{"compound": "K3TaO8", "space_group": "I-42m", "system": "+1.6% biaxial strain in the (001) plane, other dimensions held", "method": "PBE0@PBE", "calculated VBM–CBM gap [eV]": 6.27}
{"compound": "Al9SnV3", "space_group": "P6_3/mmc", "method": "GGA-PBE", "highest spin moment of any atom [μB]": 0.000}
{"compound": "wurtzite MgO", "space_group": "P6_3mc", "observed": "MgO (Fm-3m): refractive index 1.732 (powder, at 589 nm, grain immersion); MgO (NaCl type, Fm-3m): electronic permittivity 3", "method": "PBE+D3", "ε∞ (isotropic average)": 3.008, "direction-averaged n(0)": 1.734, "refractive index difference ne − no": 0.032}
{"compound": "BiGa2LaO6", "space_group": "R32", "method": "MACE-MPA-0 (machine-learned potential)", "minimum optical phonon frequency ω_min at the Γ point (imaginary modes negative) [cm⁻¹]": -124.3}
{"compound": "InSb-I", "system": "[110] axis strained uniaxially by +1%", "method": "WC", "strain energy [meV/atom]": 0.422, "applied uniaxial stress (σ > 0 for tension) [GPa]": 0.544}
{"compound": "Ni2O7SrTa2", "space_group": "I4/mmm", "method": "r²SCAN", "highest spin moment of any atom [μB]": 1.020}
{"compound": "Ti4C3", "space_group": "R3m", "system": "-1% uniaxial strain along [0001]", "method": "GFN1-xTB (tight binding)", "strain energy [meV/atom]": 1.010, "applied uniaxial stress (σ > 0 for tension) [GPa]": -2.998}
{"compound": "AsCdK4P", "space_group": "R3m", "method": "PET-OMat-S+D3(BJ) (machine-learned potential)", "minimum optical phonon frequency ω_min at the Γ point (imaginary modes negative) [cm⁻¹]": 41.44}